DFT results

We ran HSE06 on Bi<sub>2</sub>Ba<sub>3</sub>P<sub>4</sub> [C2/c, monoclinic] and found that its calculated bandgap energy is 0.99 eV.
We ran HSE06 on CoRu<sub>5</sub>W<sub>2</sub> [Amm2, orthorhombic] and found that its density of states N(E) averaged over approximately E<sub>F</sub> ± 0.2 eV is 0.541 states/eV per atom, its VRH shear modulus G is 192.2 GPa, its Hill-averaged Young's modulus is 486.3 GPa, its Poisson's ratio ν<sub>H</sub> in the Hill approximation is 0.265, its polycrystalline P-wave velocity is 6.460 km s⁻¹ and its transverse wave speed c<sub>T</sub> in a polycrystalline solid is 3.651 km s⁻¹.
When AuK<sub>3</sub>Cs<sub>2</sub>O<sub>2</sub>Te [P-4m2, tetragonal] is calculated with r2SCAN, the E<sub>form</sub> is -1.16 eV per atom.
When GaIn<sub>5</sub>Se<sub>8</sub> [I-4, tetragonal] is calculated with HSE06, the calculated bandgap energy is 0.00 eV.
We ran r2SCAN on GaIn<sub>4</sub>PAs<sub>4</sub> [Imm2, orthorhombic] and found that its E<sub>form</sub> is -0.39 eV per atom.
We ran PBEsol on iridium disulfide (IrS<sub>2</sub>) [Pa-3, cubic] and found that its volume per atom is 15.2 Å³ per atom. In experiments on IrS2 (Pnma), the volume is 16.54 Å³/atom (diffraction).
We ran GW (G0W0@HSE06) on POCl<sub>3</sub> [Pmn2<sub>1</sub>, orthorhombic] (under 1.5 GPa pressure) and found that its calculated bandgap energy is 8.62 eV.
We ran DD-r2SCANH on Al<sub>5</sub>ScIn<sub>2</sub>N<sub>8</sub> [Cm, monoclinic] and found that its calculated E<sub>g</sub> (direct) is 3.912 eV.